Computed values

- Cd2SSe [#156], (2+2) SL: r²SCAN average volume per atom 27.2 Å^3/atom
- chalcopyrite magnesium silicon arsenide [#122]: PBEsol average volume per atom 23.3 Å^3/atom
- Al3Pt3Ti2 [#166], (2+2) SL: EAM (force field) average volume per atom 16.0 Å^3/atom
- CoNiSi2 [#31], (2+2) SL: PBEsol average volume per atom 11.6 Å^3/atom
- AuLa2LiO2Te2 [#115]: PBEsol average volume per atom 20.9 Å^3/atom
- AgAl2LaPt2 [#164]: SevenNet-l3i5 (machine-learned potential) average volume per atom 19.8 Å^3/atom
- Hf4Ga2BC [R3m], 1 + 1 superlattice: r²SCAN+SOC average volume per atom 16.8 Å^3/atom
- GeHf [#62]: HSE06 average volume per atom 18.2 Å^3/atom
- AuCu2PdSn2 [#129], (2+2) SL: MACE-MPA-0 (machine-learned potential) average volume per atom 18.0 Å^3/atom
- CaSSeY [#99], (2+2) SL: MACE-MPA-0 (machine-learned potential) average volume per atom 23.5 Å^3/atom
- PdCd2Cu2Au2 [Pm], 2 + 2 superlattice: r²SCAN average volume per atom 17.2 Å^3/atom
- TiO2 [I41/amd]: PBEsol average volume per atom 24.2 Å^3/atom; vs observed: TiO2 (P42/mnm): volume 10.39 Å³/atom (diffraction)
- SrCaF4 [P4/mmm], 1 + 1 superlattice: r²SCAN average volume per atom 14.8 Å^3/atom
- AlInRh2 [#166], (2+2) SL: MACE-MPA-0 (machine-learned potential) average volume per atom 15.3 Å^3/atom
- CoIr2PdSi2Ge2 [P1], 2 + 2 superlattice: r²SCAN average volume per atom 14.4 Å^3/atom
- F2SSeY2 [#13], (2+2) SL: HSE06 average volume per atom 20.4 Å^3/atom
- CuHg2GaSe2S2 [Cm], 2 + 2 superlattice: GAM average volume per atom 26.0 Å^3/atom
- InNd2Tl [#123]: PBEsol average volume per atom 28.2 Å^3/atom
- IrPt5W2 [#38]: PBEsol average volume per atom 15.0 Å^3/atom
- AlNa2Te4Ti [#164], (2+2) SL: vdW-DF2 average volume per atom 29.3 Å^3/atom
- AlGaTe3 [#25], (2+2) SL: r²SCAN average volume per atom 35.8 Å^3/atom
- BaClHO [#186]: r²SCAN average volume per atom 21.9 Å^3/atom
- CsTlPdSe2 [Imm2]: HSE06 average volume per atom 31.4 Å^3/atom
- CeS2 (cerium disulfide) [#225]: PBEsol average volume per atom 22.5 Å^3/atom; vs observed: CeS2 (Pnma): volume 22.42 Å³/atom (diffraction)